With rev-vdW-DF2, we obtain for a Ti_Zr center in cubic Zr4Co7Ge6 in Im-3m, No. 229 (1 in every 8 substituted) a density of states within about 0.4 eV of the Fermi level of 0.573 states/eV per atom.
Calculations on tetragonal Ti2Ag(110) surface in I4/mmm, No. 139 (d_slab = 12.1 Å) with LDA (VWN) (remark: doubtful: it includes the strain energy of another functional's geometry) yield a surface energy of 2.20 J/m2.
With MS2, we obtain for hexagonal HfFePb in P-62m, No. 189 (remark: doubtful: it includes the strain energy of another functional's geometry) a formation energy of 0.08 eV/atom.
Calculations on an Al_Ga center (site 3 of 4) in trigonal Ga4PAs3 in P3m1, No. 156 (1 in every 16 substituted) with PBE yield a lattice constant a of 4.010 Å, a lattice constant c of 13.20 Å, a mean distance from the doped site to its 4 nearest neighbours of 2.445 Å and a change in volume per atom of -0.014 %.
With rev-vdW-DF2, we obtain for a sheet of FePTe3 in C2/m (2 layers) (remark: doubtful) a calculated band gap of 0.00 eV.
Calculations on a Mn_V center in orthorhombic VWN2 in Imm2, No. 44 (1 in every 8 substituted) with SevenNet-0 (machine-learned potential) yield a substitution energy of 1.36 eV.
Calculations on monoclinic Na2LiN3C3O3 in Cm, No. 8 with MACE-MPA-0 (machine-learned potential) (remark: doubtful: the cell and its end members may not have kept one structure) yield an energy of mixing from NaNCO and LiNCO in the R3m structure of -1.949 meV/atom.
Calculations on a sheet of 1T-TaS2 in P-3m1 (1 layer) with PBE+D3(BJ) yield a cleavage energy of 0.59 J/m2.
With PET-OMat-S (machine-learned potential), we obtain for PbGe4C5 in R3m a volume of 13.4 Å³/atom.
With PBEsol, we obtain for orthorhombic ThPd(001) surface in Pnma, No. 62 (d_slab = 8.7 Å) a surface energy of 1.56 J/m2.
Calculations on monoclinic HfSn2SiO8 in C2, No. 5 with vdW-DF yield an electron effective mass of 0.81 m_e.
Calculations on the (100) surface of Ga2AlAs2Sb in Imm2 (6.3 Å film) with PET-OMAD-S (machine-learned potential) yield a surface energy of 0.64 J/m2.
Calculations on LaTh3Zn2 in Fmm2 with PBEsol yield a density of states within about 0.4 eV of the Fermi level of 1.173 states/eV per atom.
With vdW-DF-C09, we obtain for Ti4W2NbMoSi8 in Amm2 a volume of 14.7 Å³/atom.
With PBEsol, we obtain for a Cd_Ga center (site 2 of 3) in rhombohedral Ga3AlO6 in R3, No. 146 (1 in every 12 substituted) a lattice constant a of 4.990 Å, a lattice constant c of 13.41 Å, a mean distance from the doped site to its 6 nearest neighbours of 2.202 Å and a change in volume per atom of 2.203 %.
Calculations on a P_C center (next to 6 Ti) in rhombohedral NbTi3C4 in R-3m, No. 166 (1 in every 16 substituted) with PBE yield a lattice constant a of 3.125 Å, a lattice constant c of 30.55 Å, a mean distance from the doped site to its 6 nearest neighbours of 2.330 Å and a change in volume per atom of 2.963 %.
With HSEsol, we obtain for monoclinic YGa3Sc6N10 in Pm, No. 6 (remark: doubtful: it includes the strain energy of another functional's geometry) an energy of mixing from Y2Sc3N5 and Ga2Sc3N5 in the C2/m structure of 29.19 meV/atom.
With r2SCAN, we obtain for a neutral Ti_Sb center in half-Heusler TiCoSb (24-site supercell, all Δμ = 0 relative to the elemental phases) a formation energy of 2.85 eV.
Calculations on monoclinic Na4Mg4SbP3 in Cm, No. 8 with r2SCAN yield a formation energy of -0.55 eV/atom.
Calculations on tetragonal CoCu2(001) surface in I4/mmm, No. 139 (d_slab = 16.9 Å) with SevenNet-l3i5 (machine-learned potential) yield a surface energy of 1.30 J/m2.
Calculations on cubic K4BrCl3 in Im-3m, No. 229 with PET-OMat-S (machine-learned potential) yield a transverse speed of sound in a polycrystal of 1.828 km/s and an elastic Debye temperature of 196.8 K.
Calculations on monoclinic InGa2Al2As5 in Cm, No. 8 with MACE-MPA-0 (machine-learned potential) yield a volume of 24.6 Å³/atom.
With PBE, we obtain for ScPtIn in P31m a density of states within about 0.4 eV of the Fermi level of 0.558 states/eV per atom.
Calculations on a neutral V_Be center in tetragonal BeSO4 in I-4, No. 82 (30-atom host supercell) with PBE yield a net spin moment of the cell of 2 μB and a largest spin moment on one atom of 0.294 μB.
Calculations on rhombohedral InAlGa2O6 in R3, No. 146 with HSE06 (remark: doubtful: it includes the strain energy of another functional's geometry) yield an energy of mixing from InAl3O6 and InGa3O6 in the R3 structure of 1.788 meV/atom.
With PBE, we obtain for monoclinic GeSi3O8 in C2/m, No. 12 a calculated widest gap near the Fermi level of 3.937 eV and a calculated gap between filled and empty levels of 3.937 eV.
With PBE+D3(BJ), we obtain for a freestanding sheet of trigonal NbNBr in P3m1, No. 156 (2 monolayers) (remark: doubtful) a work function of 4.64 eV.
Calculations on monoclinic RbFeS2 in C2/c, No. 15 with PBEsol yield a density of states within about 0.2 eV of the Fermi level of 0.720 states/eV per atom, a spin polarisation near the Fermi level of -66.06 % and a largest spin moment on one atom of 0.694 μB. In experiments on RbFeS2 (C2/c), the ordered moment is 1.83 μB (for Fe).
Calculations on a Pb_In center in rhombohedral Y2Sc2InN5 in R3m, No. 160 (1 in every 4 substituted) with PBEsol (remark: doubtful) yield a substitution energy of 1.97 eV.
Calculations on wurtzite BeTe(11-20) surface in P6_3mc, No. 186 (d_slab = 4.0 Å) with HSE06 yield a calculated smallest direct gap of 3.766 eV. Measurements on bulk BeTe (zinc blende, F-43m) find a smallest direct gap of 4.1 eV (300 K, optical reflection).
With PBEsol, we obtain for a Bi_S center in NaCl-type CdS (1 in every 16 substituted) (remark: doubtful: the moment doesn't fit the electron count, so bands are partly filled on this k-mesh) a net spin moment of the cell of 0.776 μB and a largest spin moment on one atom of 0.090 μB.
With PBE, we obtain for monoclinic CuF2(001) surface (d_slab = 4.7 Å) (remark: doubtful) a density of states within about 0.2 eV of the Fermi level of 1.005 states/eV per atom.